Simulation summary

Task: estimate the hybrid DFT (HSE06) result for Ca2RhAgGa (Imm2).
Answer: formation energy per atom -0.54 eV per atom

Q: What does PET-OMAD-S (machine-learned potential) give for Sr4PbTeSe4 (I4/m)?
A: The formation energy per atom is -1.70 eV per atom.

Task: estimate the DFT (LDA) result for Zr2HfC3 (Immm) (remark: doubtful: it includes the strain energy of another functional's geometry).
Answer: formation energy per atom -0.96 eV per atom

Q: What does DFT (r2SCAN) give for SrCaAuBi (F-43m)?
A: The formation energy per atom is -0.95 eV per atom.

Q: What does DFT-PBEsol give for wurtzite-stannite copper cadmium germanium sulfide?
A: The formation energy per atom is -0.45 eV per atom.

Q: What does r2SCAN-L give for Ga3SbN3As (P3m1)?
A: The formation energy per atom is -0.11 eV per atom.

Q: What does hybrid DFT (HSE06) give for In3Al3As2N3Sb (Cm) (remark: doubtful: it includes the strain energy of another functional's geometry)?
A: The formation energy per atom is -0.22 eV per atom.

Task: estimate the PET-OMAD-S (machine-learned potential) result for orthorhombic barium disilicide.
Answer: formation energy per atom -0.38 eV per atom
Experimentally, it has a formation enthalpy of -140 kJ/mol (powder, Knudsen effusion vapour pressures).

Task: estimate the SevenNet-l3i5 (machine-learned potential) result for SnPbSi (P3m1) (remark: doubtful: it relaxed to a cell whose proportions differ from the given one's by over 8%).
Answer: formation energy per atom 0.27 eV per atom

Q: What does optB88-vdW give for Ge3Sn (P3m1)?
A: The formation energy per atom is 0.06 eV per atom.

Q: What does WC give for SrPtTe (I41md)?
A: The formation energy per atom is -1.06 eV per atom.

Task: estimate the optPBE-vdW result for Sr2CuZn (R3m).
Answer: formation energy per atom -0.21 eV per atom

Task: estimate the DFT (r2SCAN) result for La2W4SiGe3C2 (I4mm).
Answer: formation energy per atom -0.38 eV per atom

Q: What does rVV10 give for TiWSe2Te2 (P3m1)?
A: The formation energy per atom is -0.46 eV per atom.

Task: estimate the TM result for SrPtCu4 (P-6m2).
Answer: formation energy per atom -0.16 eV per atom

Task: estimate the SOGGA result for Na2LaBiSe2S2 (P2/m) (remark: doubtful: it includes the strain energy of another functional's geometry).
Answer: formation energy per atom -1.20 eV per atom

Task: estimate the BEEF-vdW result for Pb2CGe (Fmm2).
Answer: formation energy per atom 0.61 eV per atom

Task: estimate the mBEEF result for NaCu2VSe4 (P-42m).
Answer: formation energy per atom -0.68 eV per atom

Q: What does DFT-PBEsol give for Zr6PtBi2 (P-62m)?
A: The formation energy per atom is -0.57 eV per atom.

Task: estimate the DFT-PBEsol result for Na2CaCl4 (Cmmm).
Answer: formation energy per atom -2.11 eV per atom

Q: What does DFT (r2SCAN) give for Ba4OSe3 (R-3m)?
A: The formation energy per atom is -2.38 eV per atom.

Task: estimate the MS0 result for aluminum tantalate (AlTaO4) (P2/c).
Answer: formation energy per atom -3.10 eV per atom

Q: What does DFT (LDA) give for Au2AgZn (P4mm)?
A: The formation energy per atom is -0.12 eV per atom.

Task: estimate the DFT (LDA) result for Na2AuCoO4 (Pm) (remark: doubtful: it includes the strain energy of another functional's geometry).
Answer: formation energy per atom -1.23 eV per atom

Task: estimate the vdW-DF result for RbSnAs (P3m1).
Answer: formation energy per atom -0.50 eV per atom

Task: estimate the DFT-PBEsol result for Cs3TaS4 (I-43m).
Answer: formation energy per atom -1.27 eV per atom

Q: What does SG4 give for InGa2Te2 (R3m)?
A: The formation energy per atom is -0.18 eV per atom.

Q: What does PET-OMAD-S (machine-learned potential) give for Na2Mg2PAs (P4mm)?
A: The formation energy per atom is -0.62 eV per atom.

Task: estimate the DFT-PBEsol result for VCuAu2 (I-4m2) (remark: not the ground state).
Answer: formation energy per atom 0.07 eV per atom

Q: What does DFT-PBEsol give for Sn4AsI2Br3 (C2/m)?
A: The formation energy per atom is -0.61 eV per atom.

Q: What does DFT (r2SCAN) give for CaAg2SnSe4 (I-4)?
A: The formation energy per atom is -0.73 eV per atom.

Q: What does hybrid DFT (HSE06) give for IrRh (P4/mmm) (remark: doubtful: it includes the strain energy of another functional's geometry)?
A: The formation energy per atom is 0.01 eV per atom.